Simulation summary

Q: What does SCAN give for a sheet of Sb2Se2Te?
A: The ionization potential is 5.64 eV.

Q: What does RPBE give for HfSnGeSiO8 (I-4, tetragonal) (m/n superlattice, m = 1, n = 1)?
A: The computed band-gap energy is 2.91 eV.

Q: What does PBEsol give for TiSi2C3 (P63mc, hexagonal)?
A: The computed band-gap energy is 1.09 eV.

Task: estimate the PBE+D3(BJ) result for CuAgIn2S4 (P-4m2, tetragonal) (m/n superlattice, m = 1, n = 1) (remark: doubtful: it includes the strain energy of another functional's geometry).
Answer: formation energy from the elements -0.50 eV atom⁻¹

Q: What does r2SCAN+D3(BJ) give for a sheet of InGaS2 (remark: doubtful)?
A: The ionization potential is 6.84 eV.

Q: What does LAK give for Y4AlInN6 (Pmmn) (2 + 2 superlattice)?
A: The computed band-gap energy is 1.58 eV.

Q: What does LDA give for B2AsSb (R3m)?
A: The electron band mass is 0.30 m_e.

Task: estimate the SevenNet-l3i5 (machine-learned potential) result for CuCoNiGe2 (Pm, monoclinic) (m/n superlattice, m = 4, n = 4).
Answer: formation energy from the elements -0.24 eV atom⁻¹

As measured, MoO3 (Pnma) has a formation enthalpy of -746.1 kJ/mol (298 K).
Task: estimate the PBE result for ReO3-type MoO3 (Pm-3m, cubic).
Answer: formation energy from the elements -1.89 eV atom⁻¹

Q: What does PBE give for RuPtNi2Si4 (Pm) (2 + 2 superlattice)?
A: The mass per unit volume is 8.108 g/cc, the ⟨dNN⟩ is 2.357 Å, the unit-cell edge length a is 5.495 Å, the unit cell dimension b is 3.230 Å, the cell parameter along the c axis is 12.14 Å and the cell angle beta (conventional cell) is 90.06 deg.

Task: estimate the r2SCAN result for HfTiWMoSi4 (Pmm2, orthorhombic) (m/n superlattice, m = 1, n = 1).
Answer: density of states within about 0.4 eV of the Fermi energy 0.411 states/eV per atom

In the lab, CaCl2 (Pnnm) shows a volume of 28.09 Å³/atom (diffraction).
Task: estimate the SCAN result for CaCl2 (Fm-3m, cubic).
Answer: V/N 24.8 Å3/atom

Task: estimate the r2SCAN result for ordered Ba0.5Sr0.5O2 (P4/mmm, tetragonal) (m/n superlattice, m = 1, n = 1).
Answer: formation energy from the elements -2.06 eV atom⁻¹

Task: estimate the PBE+D3(BJ) result for ZrSnS3Se (P3m1, trigonal).
Answer: V/N 23.0 Å3/atom

Q: What does PBE+D3(BJ) give for ordered Hf0.5Zr0.5Cl4 (P2, monoclinic) (m/n superlattice, m = 1, n = 1)?
A: The V/N is 27.4 Å3/atom.

Q: What does r2SCAN give for CsKPtC2 (P2/c) (2 + 2 superlattice)?
A: The V/N is 26.5 Å3/atom.